Calculated properties

zinc-blende CuCl by PW91 → Poisson's ratio νH in the Hill approximation 0.402, polycrystalline longitudinal sound velocity 3.940 km s⁻¹, transverse elastic wave velocity in the polycrystal 1.596 km s⁻¹, elastic Debye temperature θD 198.6 K [measured: Poisson's ratio 0.396 (zincblende, Hill average from single-crystal stiffnesses, ultrasonic pulse), longitudinal speed of sound 3.512 km/s (zincblende, Hill average from single-crystal stiffnesses, ultrasonic pulse), transverse speed of sound 1.456 km/s (zincblende, Hill average from single-crystal stiffnesses, ultrasonic pulse), Debye temperature 240 K (sphalerite, 300 K)]
rock-salt ZnO (space group Fm-3m) by LDA → Poisson's ratio νH in the Hill approximation 0.340, polycrystalline longitudinal sound velocity 6.527 km s⁻¹, transverse elastic wave velocity in the polycrystal 3.216 km s⁻¹, elastic Debye temperature θD 511.4 K [measured: ZnO (P63mc): longitudinal speed of sound 6.4 km/s (300 K), transverse speed of sound 2945 m/s, or 2.945 km/s (single crystal, thickness shear mode), Debye temperature 414 K (calorimetric, T→0 limit from published cryogenic heat capacities); ZnO (zincite, P63mc): Poisson's ratio 0.357 (polycrystal, 298 K, 99% dense, ultrasonic interferometry)]
zinc-blende CdTe (space group F-43m) by GGA-PBE → Poisson's ratio νH in the Hill approximation 0.333, polycrystalline longitudinal sound velocity 3.118 km s⁻¹, transverse elastic wave velocity in the polycrystal 1.562 km s⁻¹, elastic Debye temperature θD 157.4 K [measured: Poisson's ratio 0.4, longitudinal speed of sound 3.4 km/s (zincblende, 300 K), transverse speed of sound 1.7 km/s (zincblende, 300 K), Debye temperature 160.8 K (from elastic constants, limit T to 0 K)]
Cs₂Te (space group Fm3̄m, no. 225) by GGA-PBE → Poisson's ratio νH in the Hill approximation 0.274, polycrystalline longitudinal sound velocity 2.191 km s⁻¹, transverse elastic wave velocity in the polycrystal 1.222 km s⁻¹, elastic Debye temperature θD 102.9 K
NaF (space group Fm3̄m, no. 225), lattice fixed to that of AgF by GGA-PBEsol → Poisson's ratio νH in the Hill approximation 0.153, polycrystalline longitudinal sound velocity 4.496 km s⁻¹, transverse elastic wave velocity in the polycrystal 2.877 km s⁻¹, elastic Debye temperature θD 385.7 K [measured: unstrained NaF (Fm-3m): Poisson's ratio 0.24 (single crystal, 300 K, isotropic average of handbook single-crystal elastic constants), transverse speed of sound 3.33 km/s (isotropic speed), Debye temperature 473 K (298 K, from elastic constants); unstrained NaF (cubic, Fm-3m): longitudinal speed of sound 5.66 km/s (single crystal, 298 K)]
cubic TiSrO₃ (space group Pm3̄m, no. 221) by GGA-PBE → Poisson's ratio νH in the Hill approximation 0.237, polycrystalline longitudinal sound velocity 7.963 km s⁻¹, transverse elastic wave velocity in the polycrystal 4.674 km s⁻¹, elastic Debye temperature θD 668.9 K [measured: Poisson's ratio 0.24, longitudinal speed of sound 8.03 km/s (perovskite, isotropic aggregate value), transverse speed of sound 4.778 km/s (perovskite, cubic, 298 K, Hill average of single-crystal constants, ultrasonic pulse), Debye temperature 689.6 K (perovskite, 298 K, from elastic constants, from room-temperature elastic constants)]
cubic GeTe by GGA-PBEsol → Poisson's ratio νH in the Hill approximation 0.177, polycrystalline longitudinal sound velocity 4.311 km s⁻¹, transverse elastic wave velocity in the polycrystal 2.701 km s⁻¹, elastic Debye temperature θD 300.4 K [measured: GeTe (R3m): longitudinal speed of sound 3.3 km/s (polycrystal, resonant ultrasound spectroscopy); GeTe (rhombohedral, R3m): Poisson's ratio 0.25 (ceramic, 300 K, derived from ultrasonic sound velocities), transverse speed of sound 1.959 km/s (ceramic, 300 K, ultrasonic flaw detector), Debye temperature 215.3 K (ceramic, 300 K, from elastic constants, derived from ultrasonic sound velocities)]
cubic perovskite SnPbO₃, under 5 GPa pressure by GGA-PBE → Poisson's ratio νH in the Hill approximation 0.262, polycrystalline longitudinal sound velocity 5.517 km s⁻¹, transverse elastic wave velocity in the polycrystal 3.135 km s⁻¹, elastic Debye temperature θD 432.5 K
TaAlBa₂O₆ (space group Fm3̄m, no. 225), starting from the Fm-3m structure by GGA-PBEsol → Poisson's ratio νH in the Hill approximation 0.252, polycrystalline longitudinal sound velocity 6.406 km s⁻¹, transverse elastic wave velocity in the polycrystal 3.691 km s⁻¹, elastic Debye temperature θD 525.6 K
TiCo2Hg (space group Fm-3m) by r²SCAN → Poisson's ratio νH in the Hill approximation 0.356, polycrystalline longitudinal sound velocity 4.913 km s⁻¹, transverse elastic wave velocity in the polycrystal 2.323 km s⁻¹, elastic Debye temperature θD 326.8 K
cubic BaTiO3 (space group Pm-3m) by GGA-PBE → Poisson's ratio νH in the Hill approximation 0.226, polycrystalline longitudinal sound velocity 7.203 km s⁻¹, transverse elastic wave velocity in the polycrystal 4.288 km s⁻¹, elastic Debye temperature θD 598.1 K [measured: BaTiO3 (P4mm): Poisson's ratio 0.31 (polycrystal), longitudinal speed of sound 5.47 km/s (ceramic, poled, along poling axis), transverse speed of sound 3160 m/s (298 K, poled ceramic, constant D)]
Ti₂SrSnO₆ (space group Fm3̄m, no. 225) by LDA → Poisson's ratio νH in the Hill approximation 0.270, polycrystalline longitudinal sound velocity 7.835 km s⁻¹, transverse elastic wave velocity in the polycrystal 4.400 km s⁻¹, elastic Debye temperature θD 644.8 K
ZnTe by GGA-PBE → Poisson's ratio νH in the Hill approximation 0.279, polycrystalline longitudinal sound velocity 3.692 km s⁻¹, transverse elastic wave velocity in the polycrystal 2.044 km s⁻¹, elastic Debye temperature θD 219.9 K [measured: Poisson's ratio 0.3, longitudinal speed of sound 3.8 km/s (298 K), Debye temperature 225 K (cubic, single crystal)]
cubic SnCs₂Br₆ by GGA-PBE → Poisson's ratio νH in the Hill approximation 0.277, polycrystalline longitudinal sound velocity 1.806 km s⁻¹, transverse elastic wave velocity in the polycrystal 1.003 km s⁻¹, elastic Debye temperature θD 97.71 K
BaCsI₃ (space group Pm3̄m, no. 221) by GGA-PBE → Poisson's ratio νH in the Hill approximation 0.327
Ru₂NbTi (space group Fm3̄m, no. 225) by GGA-PBE → Poisson's ratio νH in the Hill approximation 0.363, polycrystalline longitudinal sound velocity 5.828 km s⁻¹, transverse elastic wave velocity in the polycrystal 2.700 km s⁻¹, elastic Debye temperature θD 364.7 K
simple cubic Sb by r²SCAN+D4 → Poisson's ratio νH in the Hill approximation 0.316 [measured: Sb (R-3m): Poisson's ratio 0.33 (293 K)]
B1 YSb by r²SCAN+rVV10 → Poisson's ratio νH in the Hill approximation 0.242, polycrystalline longitudinal sound velocity 4.505 km s⁻¹, transverse elastic wave velocity in the polycrystal 2.628 km s⁻¹, elastic Debye temperature θD 280.3 K
ordered Ba₀.₅Ca₀.₅TiO₃ (space group Fm3̄m, no. 225) by r²SCAN → Poisson's ratio νH in the Hill approximation 0.239, polycrystalline longitudinal sound velocity 8.268 km s⁻¹, transverse elastic wave velocity in the polycrystal 4.844 km s⁻¹, elastic Debye temperature θD 696.1 K
MgO (space group Fm-3m) by GGA-PBE → Poisson's ratio νH in the Hill approximation 0.194, polycrystalline longitudinal sound velocity 9.401 km s⁻¹, transverse elastic wave velocity in the polycrystal 5.793 km s⁻¹, elastic Debye temperature θD 896.1 K [measured: Poisson's ratio 0.18 (cubic), longitudinal speed of sound 9.707 km/s (rock salt, 300 K, Hill average from single-crystal constants, ultrasonic pulse), transverse speed of sound 5.76 km/s (293 K), Debye temperature 950 K (calorimetric, from low-temperature heat capacity)]
rock-salt CdO by GGA-PBEsol (remark: doubtful) → Poisson's ratio νH in the Hill approximation 0.350, polycrystalline longitudinal sound velocity 5.022 km s⁻¹
RbGeI3 (space group Pm-3m) by PBE+SOC → Poisson's ratio νH in the Hill approximation 0.267, polycrystalline longitudinal sound velocity 2.723 km s⁻¹, transverse elastic wave velocity in the polycrystal 1.535 km s⁻¹, elastic Debye temperature θD 145.1 K
antiperovskite InLa₃C by GGA-PBEsol → Poisson's ratio νH in the Hill approximation 0.243, polycrystalline longitudinal sound velocity 4.233 km s⁻¹, transverse elastic wave velocity in the polycrystal 2.465 km s⁻¹, elastic Debye temperature θD 268.3 K
InCa (space group Pm3̄m, no. 221) by GGA-PBEsol → Poisson's ratio νH in the Hill approximation 0.250, polycrystalline longitudinal sound velocity 3.829 km s⁻¹, transverse elastic wave velocity in the polycrystal 2.211 km s⁻¹, elastic Debye temperature θD 242.6 K
CdS (space group F4̄3m, no. 216), lattice fixed to that of CdSe by r²SCAN → Poisson's ratio νH in the Hill approximation 0.254, polycrystalline longitudinal sound velocity 3.726 km s⁻¹, transverse elastic wave velocity in the polycrystal 2.138 km s⁻¹, elastic Debye temperature θD 230.2 K [measured: unstrained CdS (P63mc): Poisson's ratio 0.38, longitudinal speed of sound 4.5 km/s (single crystal, 300 K, piezoelectrically active mode), Debye temperature 216 K (calorimetric, low-temperature limit, T = 0; Mn impurity present); unstrained CdS (hexagonal, point group 6mm, P63mc): transverse speed of sound 1800 m/s (single crystal, shear mode)]
ScN (space group F4̄3m, no. 216), lattice fixed to that of InN by GGA-PBEsol → Poisson's ratio νH in the Hill approximation 0.299, polycrystalline longitudinal sound velocity 7.287 km s⁻¹, transverse elastic wave velocity in the polycrystal 3.899 km s⁻¹, elastic Debye temperature θD 520.0 K [measured: unstrained ScN (Fm-3m): Debye temperature 721 K]
cubic BAs (space group F4̄3m, no. 216) by LDA → Poisson's ratio νH in the Hill approximation 0.153, estimated Vickers hardness (empirical correlation) 20.21 GPa, polycrystalline longitudinal sound velocity 7.817 km s⁻¹, transverse elastic wave velocity in the polycrystal 5.002 km s⁻¹, elastic Debye temperature θD 690.5 K [measured: Poisson's ratio 0.22 (cubic), microindentation hardness 19 GPa (sphalerite, approximate value), Debye temperature 800 K (zincblende)]
B1 KBr by GGA-PBEsol → Poisson's ratio νH in the Hill approximation 0.276, polycrystalline longitudinal sound velocity 3.064 km s⁻¹, transverse elastic wave velocity in the polycrystal 1.706 km s⁻¹, elastic Debye temperature θD 172.7 K [measured: Poisson's ratio 0.3 (rocksalt), longitudinal speed of sound 3.051 km/s (rock salt, single crystal, 300 K, Hill average of single-crystal constants, ultrasonic pulse), transverse speed of sound 1.696 km/s (rock salt, single crystal, 300 K, Hill average of single-crystal constants, ultrasonic pulse), Debye temperature 173 K (single crystal)]
NbCa₃O₄ (space group Pm3̄m, no. 221) by PET-OMat-S (machine-learned potential) → Poisson's ratio νH in the Hill approximation 0.203, polycrystalline longitudinal sound velocity 6.924 km s⁻¹, transverse elastic wave velocity in the polycrystal 4.225 km s⁻¹, elastic Debye temperature θD 585.5 K
AlAs (space group Pa-3) by GGA-PBE → Poisson's ratio νH in the Hill approximation 0.234, estimated Vickers hardness (empirical correlation) 6.403 GPa, polycrystalline longitudinal sound velocity 5.589 km s⁻¹, transverse elastic wave velocity in the polycrystal 3.294 km s⁻¹, elastic Debye temperature θD 389.9 K [measured: AlAs (F-43m): Poisson's ratio 0.27, Knoop hardness 490 kgf/mm², longitudinal speed of sound 5.7 km/s (approximate, derived from GaAs/AlAs superlattice line frequencies with elastic model, along growth axis, Raman folded acoustic phonons); AlAs (sphalerite, F-43m): Debye temperature 417 K]
CoAl (space group P213) by GGA-PBEsol → Poisson's ratio νH in the Hill approximation 0.281, polycrystalline longitudinal sound velocity 7.036 km s⁻¹, transverse elastic wave velocity in the polycrystal 3.885 km s⁻¹, elastic Debye temperature θD 567.1 K [measured: CoAl (Pm-3m): Debye temperature 630 K (calorimetric, adiabatic low-temperature calorimetry)]
diamond cubic Sn by GGA-PBE → Poisson's ratio νH in the Hill approximation 0.259, estimated Vickers hardness (empirical correlation) 3.101 GPa, polycrystalline longitudinal sound velocity 3.435 km s⁻¹, transverse elastic wave velocity in the polycrystal 1.958 km s⁻¹, elastic Debye temperature θD 194.8 K [measured: Debye temperature 210 K (gray); Sn (I41/amd): Poisson's ratio 0.34 (298 K), Vickers hardness 5 kgf/mm², longitudinal speed of sound 3.43 km/s, transverse speed of sound 1.67 km/s (polycrystal, 295 K)]